crystal & space group & system & functional & remark & theoretical direct band gap [eV] & experiment \\
\hline
WSe2 & - & sheet & HSE06@PBE & - & 2.020 & - \\
SnZrSr$_2$O$_6$ & Amm2 & - & PBE0@PBE & - & 5.117 & - \\
Li$_6$S$_2$HI & C2 & +1.5% equibiaxial strain in (001) & HSE06@PBE & - & 4.718 & - \\
AgAlSSe & R3m & - & r2SCAN & doubtful: the gap is so narrow that the bands may be crossed or inverted & 0.127 & - \\
ordered W$_{0.5}$Mo$_{0.5}$Te$_2$ & - & sheet & HSE06@PBE & - & 1.551 & - \\
cubic SrTiO3 & Pm-3m & +0.75% biaxial strain in the (111) plane & GW (G₀W₀@PBE) & - & 3.567 & unstrained SrTiO3 (cubic perovskite, Pm-3m): smallest direct gap = 3.75 eV \\
rock-salt MgS & Fm-3m & -0.5% uniaxial strain along [001] & WC & - & 3.635 & - \\
tetragonal AgI & P4/nmm & -1.5% biaxial strain in the (001) plane & PBE+D3(BJ) & - & 1.209 & unstrained AgI (wurtzite, P63mc): band gap = 2.8 eV (300 K) \\
TiZr$_2$HfO$_8$ & Cm & -0.75% equibiaxial strain in (010) & r2SCAN & - & 3.534 & - \\
GeTi$_3$O$_8$ & C2 & - & PBE & - & 3.630 & - \\
WSSe & - & sheet, in-plane ε$_{xx}$ = ε$_{yy}$ = +1.6% & PBE+SOC & - & 1.352 & - \\
WSTe & - & sheet & PBE & - & 1.552 & - \\
Ba3WO6 & R-3 & +0.8% biaxial strain in the (0001) plane & MS2 & - & 3.209 & - \\
SnSe2 & - & sheet & PBE0@PBE & - & 2.488 & - \\
ordered In$_{0.5}$Ga$_{0.5}$P & P3m1 & - & PBE0 & - & 2.241 & In0.5Ga0.5P (alloy, F-43m): band gap = 1.9 eV (298 K, direct, random alloy (disordered Ga/In)) \\
Zr3TiO8 & C222 & - & PBE & - & 2.910 & - \\
AlBN$_2$ & Amm2 & - & r²SCAN0 & - & 5.430 & - \\
Y$_2$GeSiO$_7$ & Cm & +1.5% equibiaxial strain in (010) & HSE06@PBE & - & 6.087 & - \\
SnGeSi10 & Cm & -2.4% biaxial strain in the (010) plane & GFN1-xTB (tight binding) & doubtful: the gap is so narrow that the bands may be crossed or inverted & 0.280 & - \\
SnBiSbTe4 & - & sheet, +3% uniaxial strain in its plane, at right angles to a shortest lattice vector, other dimensions held & HSE06@PBE & - & 1.045 & - \\
Al$_5$Ga$_2$ScN$_8$ & P$\bar{4}$2m & - & PBE & - & 3.295 & - \\
Bi2S3 & R-3m & - & PBE+D3(BJ) & - & 0.565 & Bi2S3 (Pnma): smallest direct gap = 1.7 eV (electrodeposited film) \\
HfSnSSe$_3$ & P3m1 & - & RPBE & - & 1.014 & - \\
akimotoite (MgSiO$_3$) & R$\bar{3}$ & - & HSEsol & - & 8.050 & MgSiO3 (enstatite, Pbca): band gap = 8.8 eV (300 K, normal-incidence specular reflectance) \\
W$_2$InNaO$_8$ & I$\bar{4}$ & - & PBEsol & - & 2.126 & - \\
SiO$_2$ & P6$_3$22 & - & GW (G₀W₀@PBE) & - & 8.610 & SiO2 (P42/mnm): optical gap = 8.75 eV (single crystal, 290 K, optical absorption threshold) \\
Ga$_2$LiNaSe$_4$ & C222$_1$ & uniaxially strained by +0.5% along [010] & PBE & - & 2.014 & - \\
rock-salt PbTe & Fm$\bar{3}$m & - & PBE0 & - & 1.775 & smallest direct gap = 0.32 eV (rocksalt, 300 K, direct) \\
InGa2P3 & P3m1 & -3% uniaxial strain along [0001] & HSE06@PBE & - & 1.704 & - \\
Sb$_2$SeTe$_2$ & - & sheet, uniaxial strain ε$_{xx}$ = +1.5%, x ∥ shortest lattice vector & r2SCAN & - & 0.923 & - \\
In8Te2Se3S3 & P3m1 & - & HSE06@PBE & - & 0.711 & - \\
SnC & P63mc & - & PBEsol & - & 0.890 & - \\